Computed values

* TaNiB2 in Cmcm, no. 63, H interstitial defect (H_i): r2SCAN binding energy for single-H insertion -1.17 eV, effective volume of one added hydrogen atom 2.3 Å^3, M_tot(host cell + one H atom) − M_tot(host cell) 0.07 Bohr magnetons
* HfN in P63/mmc, no. 194: PBEsol volume 12 A^3/atom [experiment: HfN (Fm-3m): volume = 11.53 Å³/atom (diffraction)]
* Cu3AsS4 in P-43m, no. 215, non-spin-polarized: HSE06 theoretical band gap Eg 1.6 eV [experiment: Cu3AsS4 (Pmn21): band gap = 1.28 eV (powder, diffuse reflectance absorption edge)]
* TaBe2 in Fd-3m, no. 227: r2SCAN volume 11 A^3/atom
* ScTaBC in Cmcm, no. 63: r2SCAN enthalpy of formation -0.7 eV atom⁻¹
* Hf3PtSb7 in Pnma, no. 62: r2SCAN net magnetic moment μ 0.0 μB per atom
* (151)-oriented TaIrB3 surface in Cmcm, no. 63: r2SCAN surface energy per unit area 1.9 J m⁻²
* ThP2O7 in P1, no. 1: r2SCAN net magnetic moment μ 0.0 μB per atom
* V3C2 in R-3c, no. 167: PBEsol shear modulus 136 GPa, tensile modulus 350 GPa
* Th4O7 in Fd-3m: r2SCAN+rVV10 density ρ 9.94 g/cm³, energy relative to competing phases 66 meV/atom, cohesive energy of the solid 8.11 eV atom⁻¹, density of states at the Fermi energy 0.24 per eV per atom
* (111)-oriented WZn2Ga surface in P4/mmm, no. 123: r2SCAN surface energy per unit area 0.8 J m⁻²
* CuZn2GaTe4 in P2221: r2SCAN density ρ 5.75 g/cm³, energy relative to competing phases 5 meV/atom, cohesive energy of the solid 2.80 eV atom⁻¹
* Na2Th8(CN2)5N8 in R-3m, no. 166: HSE06 theoretical SOC-corrected band gap 2.80 eV
* RbIn4As3Te2 in P-4m2, no. 115: HSE06 theoretical direct band gap 0.73 eV, theoretical SOC-corrected band gap 0.62 eV
* La4O4TeSe in P-3m1, no. 164: r2SCAN volume 22 A^3/atom
* TaGaAs in P4/nmm: PBEsol enthalpy of formation -0.4 eV atom⁻¹
* Rh6CdIn5 in Cmmm, no. 65, neutral In vacancy defect (Vac_In), indium chemical potential at its upper limit: r2SCAN formation energy E_f 2.3 eV
* TaBN in P-3m1, no. 164: HSE06 theoretical band gap Eg 0.0 eV
* (121)-oriented MgZnSiO4 surface in Pnma, no. 62: r2SCAN surface energy per unit area 1.3 J m⁻²
* MgTlAs in P21/m, no. 11: r2SCAN enthalpy of formation -0.4 eV atom⁻¹
* MgZnBeF6 in Pna21, no. 33: HSE06 theoretical direct band gap 7.55 eV, density ρ 3.55 g/cm³, energy relative to competing phases 99 meV/atom
* NaGe2N3 in Cmc21, no. 36: r2SCAN theoretical band gap Eg 3.1 eV
* GaSeBr in R3m: HSE06+D3 theoretical direct band gap 2.72 eV, theoretical SOC-corrected band gap 2.53 eV, density ρ 4.77 g/cm³, energy relative to competing phases 14 meV/atom [experiment: GaSeBr (phase not stated): density = 3.96 g/cm³]
* Bi4O7 in P-1, no. 2: r2SCAN volume 16 A^3/atom [experiment: volume = 15.47 Å³/atom (diffraction)]